Simulation summary

- BeSi$_{34}$B$_2$C$_{36}$ (Cm, #8): HSE06 theoretical bandgap energy 2.7 eV
- CaYAlTiO$_6$ (Pc, #7): DD-r²SCANH with spin-orbit coupling theoretical bandgap energy 5.8 eV
- BeScAlO$_4$ (Pnma, #62): HSE06 theoretical bandgap energy 5.4 eV
- HgCd$_2$F$_6$ (P-3m1, #164): r²SCAN+rVV10 theoretical bandgap energy 2.5 eV
- KBe2(BO3)F2 (R32): HSE06 theoretical bandgap energy 8.1 eV; vs expt.: optical gap = 8.43 eV (UV absorption edge)
- MgSc$_4$Al$_6$O$_{16}$ (Cm, #8): DD-r²SCANH theoretical bandgap energy 7.7 eV
- MgRuP (Pnma, #62): r2SCAN theoretical bandgap energy 0.0 eV
- Ba$_2$SbN$_3$ (Cmc2$_1$, #36): HSE06 theoretical bandgap energy 2.2 eV
- CaYGaGeO$_6$ (Pm, #6): DD-r²SCANH with spin-orbit coupling theoretical bandgap energy 6.3 eV
- LiSn$_2$Te$_3$ (Immm, #71): r²SCAN+rVV10 theoretical bandgap energy 0.0 eV
- Ni$_2$SnSb (Pmmn, #59): r²SCAN+rVV10 theoretical bandgap energy 0.0 eV
- tetragonal plumbous oxide: HSE06 theoretical bandgap energy 2.0 eV; vs expt.: band gap = 1.8 eV (tetragonal alpha-PbO (litharge), single crystal, reflectivity)
- Li$_2$MgNb$_4$O$_8$ (P2/m, #10): r2SCAN theoretical bandgap energy 1.7 eV
- 6H-barium metagermanate: TASK theoretical bandgap energy 2.2 eV
- Bi$_{12}$In$_{19}$IrO$_{48}$ (P-1, #2): r²SCANh theoretical bandgap energy 2.2 eV
- Al$_6$CrO$_{12}$ (R-3, #148): HSE06 theoretical bandgap energy 2.0 eV